First-principles data

We ran DFT (r2SCAN) on Na2AgAuF4 [P2/m, No. 10] and found that its crystal density is 5.94 g/cc, its energy relative to the most stable decomposition products is 23 meV atom⁻¹ and its cohesive energy E_c is 3.47 eV per atom.
When spinel MgSc2Se4 [Fd-3m] is calculated with r²SCAN+rVV10, the crystal density is 4.14 g/cc, the energy relative to the most stable decomposition products is 1 meV atom⁻¹ and the cohesive energy E_c is 4.84 eV per atom.
When ScAlBr6 [C2] (window: 120 400) is calculated with DFT (r2SCAN), the Raman shift of the strongest line from 120 to 400 cm⁻¹ is 171 cm⁻¹, the dS/dΩ of the strongest Raman line within 120–400 cm⁻¹ is 228.2 10⁻⁹ per cm and steradian, the total Raman scattering efficiency in the 120–400 cm⁻¹ range (excluding LO modes) is 379.2 10⁻⁹ per cm and steradian, the peak area of the strongest Raman mode in the 120–400 cm⁻¹ region normalized to the area of the entire spectrum is 43 % and the highest Γ-point phonon frequency without LO–TO splitting is 332 cm⁻¹.
We ran r²SCAN+D4 on Hg4(OH)Cl3 [Pm] and found that its crystal density is 7.22 g/cc and its energy relative to the most stable decomposition products is 17 meV atom⁻¹.
When CuTh2AsN2 [P63/mmc, No. 194] (temperature: 300) is calculated with Boltzmann equation in r²SCAN, the average κ_L at 300 K (BTE, r2SCAN) is 3.47 W/mK.
We ran DFT (PBEsol) on Li3CaC2 [P4/mmm, No. 123] and found that its heat of formation is 0.23 eV per atom.
We ran Boltzmann equation in PET-MAD, on a structure that the potential relaxed and DFT didn't on NaRhO2 [R-3m, No. 166] (temperature: 300) and found that its coherence fraction κ_C/κ_L at 300 K (MLIP, BTE) is 1 %, its Γ_4ph/Γ_total of heat-carrying modes (300 K, BTE, ML potential) is 11 % and its phonon MFP at 50% of cumulative κ_L at 300 K from the Boltzmann transport equation with an MLIP is 66.9 nm.
We ran DFT (r2SCAN) on LiAlF4 [I-4m2, No. 119] and found that its crystal density is 2.77 g/cc, its energy relative to the most stable decomposition products is 23 meV atom⁻¹ and its cohesive energy E_c is 5.08 eV per atom.
When K3In5Se8 [P422, No. 89] is calculated with r²SCAN+rVV10 with independent particles and HSE06's gap, where absorption reaches 1 per μm (remark: by direct transitions alone, 0.07 eV above the indirect gap), the optical absorption edge taken at α = 1 μm⁻¹ is 2.55 eV.
When Zr2SnO5 [P21/c, No. 14] is calculated with hybrid DFT (HSE06), the calculated min. direct gap is 1.84 eV.
When Ba2Rh3Cd [R-3m, No. 166] is calculated with isotropic Eliashberg theory in PBEsol, the isotropic Eliashberg T_c is 0.6 K.
We ran r²SCAN, for the best-conducting or the mean polarisation on PaRu3C [Pm-3m, No. 221] and found that its lowest plasmon energy (best-conducting or mean polarization) is 12.81 eV.
We ran DD-RSH-CAM with spin-orbit coupling on CsZnSb [P63/mmc, No. 194] and found that its calculated DD-RSH-CAM minimum direct gap minus fundamental gap is 0.17 eV.
We ran DFT (r2SCAN) on Li2BeH4 [Pc, No. 7] and found that its magnetic moment is 0.00 μB/atom.
When BaIr2BP [P4/mmm, No. 123] is calculated with DFT (r2SCAN), the heat of formation is -0.79 eV per atom.
When K2TeSe2 [Immm, No. 71] is calculated with hybrid DFT (HSE06), the calculated band gap is 1.16 eV.
When Ca2SiC2 [Ibam] is calculated with DFT (r2SCAN), the electron Fröhlich coupling constant α is 0.91, the Fröhlich polaron binding energy for electrons is 42.8 meV, the Fröhlich polaron coupling constant α_h of valence-band holes is 0.92, the hole Fröhlich polaron binding energy E_pol is 43.0 meV, the average LO phonon energy is 46 meV and the ε_∞ (polaron model input) is 9.32.
When LiSbP2Se6 [P-31c, No. 163] is calculated with DFT (r2SCAN), the ε(0) is 20.2.
When Th2RhIrP2 [Imm2, No. 44] is calculated with DFT (r2SCAN), the crystal density is 11.38 g/cc, the energy relative to the most stable decomposition products is 2 meV atom⁻¹, the cohesive energy E_c is 6.63 eV per atom and the N(E_F) is 0.53 per eV per atom.
When cubic perovskite CsCaF3 [Pm-3m] (gap: G0W0, wavelength: 157, thickness: 500) is calculated with an independent-particle absorption spectrum (r²SCAN, shifted to G0W0's gap), the Abbe number V_d is 120.6.
When KTl4 [I4/mmm] is calculated with DFT (r2SCAN), the heat of formation is -0.09 eV per atom.
When LiCu3S8 [C2/m, No. 12] is calculated with r²SCAN, for the best-conducting or the mean polarisation, the lowest plasmon energy (best-conducting or mean polarization) is 2.17 eV.
As measured, Sr2ZnTeO6 (C2/m) has a band gap of 4.14 eV (powder, 298 K, diffuse reflectance). When Sr2ZnTeO6 [Fm-3m, No. 225] is calculated with hybrid DFT (HSE06), the calculated min. direct gap is 3.32 eV, the crystal density is 6.13 g/cc and the energy relative to the most stable decomposition products is 38 meV atom⁻¹.
We ran DFT (r2SCAN) on MgNiH2 [P4/mmm, No. 123] and found that its heat of formation is -0.20 eV per atom.